DFT results

1. A-type yttria(0001) surface, 17.4 Å thick film: HSEsol electron affinity 1.79 eV; vs expt.: Y2O3 (Ia-3): electron affinity = 1.84 eV
2. HfTa2C3(001) surface in I4/mmm, 6.7 Å thick film: PET-OMat-S (machine-learned potential) surface energy 1.46 J/m2
3. K2CdZnBi2 in P-6m2, (11-20) surface, 9.6 Å film: r²SCAN electron affinity 3.07 eV
4. InGa3N4 in Amm2, neutral N monovacancy (next to 3 Ga and 1 In), biaxial ε_∥ = -0.5% in (010) ({110} in cubic indices), 32 atoms/cell: GGA-PBE mean outward shift of the defect site's first shell of neighbours -0.013 Å, largest shift of a host atom 0.414 Å
5. GaPO4 in I-4, (100) surface, 9.9 Å film: GGA-PBE calculated smallest direct gap 3.336 eV; vs expt.: bulk GaPO4 (P3121): band gap = 7.1 eV
6. Fe4Co in I4/mmm, (001) surface, 7.0 Å film: GGA-PBEsol density of states within about 0.2 eV of the Fermi level 1.162 states/eV per atom, spin polarisation near the Fermi level -70.26 %, largest spin moment on one atom 2.895 μB
7. cuprite copper(I) oxide, neutral O monovacancy, supercell of 24 atoms, under copper-rich conditions: SevenNet-l3i5 (machine-learned potential) defect formation energy 0.81 eV
8. MoO3-II in P21/m, sheet, 2 layers: rev-vdW-DF2 mean distance to the nearest neighbour 1.769 Å, height between the outermost atoms 13.48 Å, mean spacing of the layers 7.183 Å
9. SnBi2Te4, I substitutional on Te (6-fold site) in a sheet, 6.25% I substitution: WC (remark: doubtful) work function 4.02 eV
10. alpha-CdSO4 in Pmn21, (100) surface, 13.0 Å film: SevenNet-l3i5 (machine-learned potential) surface energy 0.32 J/m2
11. rock-salt CsCl in Fm-3m, S substituting for Cl, 1 in 16: DFT-LDA net spin moment of the cell 1 μB, largest spin moment on one atom 0.938 μB
12. ZrSnGeSiO8 in I-4: GGA-PBEsol mean electron mass 0.37 m_e
13. CoNiGeSi(001) surface in P2_1/m, 5.9 Å thick film: GGA-PBE work function 4.35 eV
14. InGaSe2 in R3m, two-dimensional (2D) nanosheet, 1-layer: rVV10 (remark: doubtful) ionization energy 5.95 eV
15. TiV2WO10 in Pmn21: GGA-PBE volume 16.1 Å³/atom
16. zinc in Cmcm: GGA-PBEsol density of states within about 0.4 eV of the Fermi level 0.202 states/eV per atom, Drude plasma energy (mean over directions) 9.208 eV, resistivity times mean free path, ρλ (mean over directions) 9.357 10⁻¹⁶ Ω m²; vs expt.: Zn (P63/mmc): plasma energy = 10.01 eV